According to DFT-r2SCAN, NbTi₂Si₆ (P6₂22) has a D_calc of 4.65 g/cm3, a formation energy ΔEcp relative to the most competing phases of 12 meV atom⁻¹, a cohesive energy of the solid of 5.40 eV/atom and a DOS(EF) of 0.25 per eV per atom. At the DFT-r2SCAN level, Mg8Hg4Ti8O11 (R-3m) shows a formation enthalpy of -2.06 eV/atom. At the DFT (LDA) level, AlAuCu (I4mm) shows a D_calc of 11.52 g/cm3, a formation energy ΔEcp relative to the most competing phases of 11 meV atom⁻¹ and a DOS(EF) of 0.26 per eV per atom. At the DFT-HSE06 level, Lu2CoMnO6 (P21/c) shows a max. atomic moment of 2.68 μB and a volume magnetization μ0M of 0.66 T. In the lab, it shows a saturation moment per atom of 0.6 μB (monoclinic double perovskite, ceramic, in a saturating field, 0.5 K, pulsed-field extraction magnetometry). At the r²SCAN+rVV10 level, Be₃Zn₂MgTe₆ (C2) shows a shear modulus G of 29 GPa and an elastic modulus of 73 GPa. At the r²SCAN with spin-orbit coupling level, Mg₃YCa₃LiSeS₇ (R3m) shows a coefficient of the k-linear term in the conduction-band-edge spin splitting calculated with r2SCAN of 0.00 eV Å, a r2SCAN Rashba fraction of the CBM spin texture of 0.00 % and a valley splitting at the valence band maximum (r2SCAN) of 0.000 meV. At the DFT-r2SCAN level, KSbO3-type silver bismuthate shows an atomic volume of 15.3 Å³ per atom. In the lab, AgBiO3 (R-3) shows a volume of 14.81 Å³/atom (diffraction). At the DFT-HSE06 level, Sc₈Mn₃ZnO₁₆ (P4̄m2) shows a net spin moment of 0.00 μB/atom.